Within HSE06, AgCu3I4 in I-42m is found to have a computed minimum direct band gap of 2.52 eV.
ZrAgRbSeS₂ in #62 was studied in r2SCAN (remark: another defect is cheaper), where its formation energy E_f of the most favorable swap defect between two different elements equals 1.54 eV.
Nb₇Ti₅Tl₆O₃₀ in #8 was studied in r2SCAN, where its computed VBM–CBM gap equals 0.00 eV.
N₂H₈ThW₆S₂₀Br₁₄ in #2 was studied in HSE06+D3, where its computed VBM–CBM gap equals 3.01 eV.
Within r2SCAN, Fe₃VB₄ in #59 is found to have an average volume per atom of 8.3 Å³ per atom.
Within r2SCAN, the (01-12) surface of Sr2SeF2 in P-3m1 is found to have a surface energy per unit area of 0.49 J/m².
Within r2SCAN, Rh₁₇Gd₇ in #215 is found to have a theoretical density of 11.30 g cm⁻³, a formation energy with respect to competing phases of 20 meV atom⁻¹, an E_coh of 5.66 eV/atom and a Fermi-level density of states of 0.67 per eV per atom.
CaMg(CO3)2 in P-4n2 was studied in r2SCAN, where its elastic shear modulus equals 25 GPa and its tensile modulus equals 67 GPa. As measured, CaMg(CO3)2 (dolomite, R-3) has a shear modulus of 45 GPa and a Young's modulus of 116.6 GPa.
FeNi7N in Pmma was studied in r2SCAN, where its E_f equals 0.03 eV/atom.
cuspidine-type Ga₂La₄O₉ was studied in HSE06, where its computed minimum direct band gap equals 5.37 eV, its theoretical density equals 5.70 g cm⁻³ and its formation energy with respect to competing phases equals -20 meV atom⁻¹.
Within r2SCAN, PdZrO4 in P2/c is found to have an average volume per atom of 11.6 Å³ per atom.
Within r2SCAN+rVV10, a (201)-oriented HfSr₂Te₄ surface in #55 is found to have a surface energy per unit area of 0.43 J/m².
Within r2SCAN, SrO in #14 is found to have a computed VBM–CBM gap of 3.04 eV. Experiment gives SrO (rocksalt, Fm-3m) a band gap of 6.1 eV (powder, O K-edge XES and XAS).
Rh₂YSi₂ in #139 was studied in r2SCAN, where its mean formation energy of a set of vacancies equals 2.11 eV.
Within r2SCAN, an interstitial helium atom (Heᵢ) in AuCu₄Sc in #216 (remark: in a cell of 24 atoms) is found to have a binding energy (BE) of one additional He atom of -3.04 eV and a relaxation volume of one He interstitial of 9.8 Å³.
NiSrO₃ in #62 was studied in r2SCAN+rVV10, with faces that a learned potential relaxed and DFT didn't, where its 5 nm particle formation energy from slabs optimized with a machine learning potential rather than DFT equals -1.902 eV/atom.